First-principles data

Crystal & Space group & System & expt. & Functional & Remark & Result \\
\hline
C18H8N4O2 & C2/m & at 1.5 GPa & C18H8N4O2 (C2/m) at ambient pressure: volume = 10.04 Å³/atom (296 K, diffraction) & HSE06+D3 & - & volume 9.1 Å³/atom \\
WV3O8 & Cmmm & - & - & PET-OMat-S (machine-learned potential) & - & bulk modulus 189 GPa \\
Ir7Cd & No. 225 & with the lattice vectors of Ir7Ga & - & vdW-DF-cx & doubtful & density of states within about 0.2 eV of the Fermi level 0.760 states/eV per atom \\
HgZn3S4 & No. 156 & (0001)-plane biaxial strain: +2%, cell clamped out of plane & - & r2SCAN & doubtful & static dielectric constant 11.5 \\
Sc2InGa2N5 & No. 107 & - & - & HSE06 & - & onset of strong absorption (10 per μm) 3.708 eV; reflectance at 589 nm 24.27 %; refractive index at 589 nm 2.942; extinction coefficient at 589 nm 0.028; refractive index at 193 nm 3.003; extinction coefficient at 193 nm 1.903 \\
C5H5FIN & P21/m & - & - & r2SCAN+D3(BJ) & - & volume 13.6 Å³/atom \\
Ge3Si & C2/m & +1.5% uniaxial strain along [100] & - & PBEsol & - & theoretical smallest direct gap 0.450 eV \\
RuIrNi3Al5 & P4mm & +1% biaxial strain in the (001) plane & - & r2SCAN & - & strain normal to the (001) plane -1.338 % \\